[PET-OMat-S (machine-learned potential)] Ca6SnSiO2 (P4/mmm), P4/mmm order with 67% unlike pairs: average volume per atom = 21.9 Å³/atom
[PET-OMat-S (machine-learned potential)] PbHg6Te7 (R3m): average volume per atom = 38.5 Å³/atom
[EAM (force field)] CoAg2 (I4/mmm): average volume per atom = 15.2 Å³/atom
[DFT (PBEsol)] bismuth trisulfide (Bi2S3) (Pccn): average volume per atom = 27.2 Å³/atom [experiment: Bi2S3 (Pnma): volume = 25.35 Å³/atom (diffraction)]
[DFT (r2SCAN)] KAg2AsCl6 (R-3): average volume per atom = 28.5 Å³/atom
[DFT (r2SCAN)] WTiTa2O8 (Cm): average volume per atom = 12.8 Å³/atom
[DFT (r2SCAN)] calcium sulphide (CaS) (P63/mmc): average volume per atom = 28.2 Å³/atom [experiment: CaS (Fm-3m): volume = 23.03 Å³/atom (diffraction)]
[PET-MAD-S 1.6 (machine-learned potential)] SrPdAs (P-6m2): average volume per atom = 23.6 Å³/atom
[DFT (r2SCAN)] Ti3MoSi4 (Pmmm), (001) biaxial strain, ε = +3%: average volume per atom = 14.9 Å³/atom
[DFT (PBEsol)] LaZn2GeC (Cmcm): average volume per atom = 17.0 Å³/atom
[CHGNet 0.3.0 (machine-learned potential)] NbW2Mo4 (C2/m), at 12 GPa: average volume per atom = 15.6 Å³/atom
[DFT (PBEsol)] FePtNi2 (P4/mmm): average volume per atom = 11.9 Å³/atom
[PET-OMAD-S+D3(BJ) (machine-learned potential)] tin tetrafluoride (SnF4) (C2/c): average volume per atom = 11.7 Å³/atom [experiment: SnF4 (I4/mmm): volume = 13.01 Å³/atom (diffraction)]
[DFT (r2SCAN)] Rb3VTe4 (I-43m): average volume per atom = 42.3 Å³/atom
[r²SCAN+rVV10] C7H5NO5 (P-1), (100) biaxial strain, ε = -0.8%: average volume per atom = 9.4 Å³/atom [experiment: unstrained C7H5NO5 (P-1): volume = 9.91 Å³/atom (120 K, diffraction)]
[PET-OMat-S (machine-learned potential)] Co5Ge3 (Cmmm), (010) biaxial strain, ε = -1.2%: average volume per atom = 11.6 Å³/atom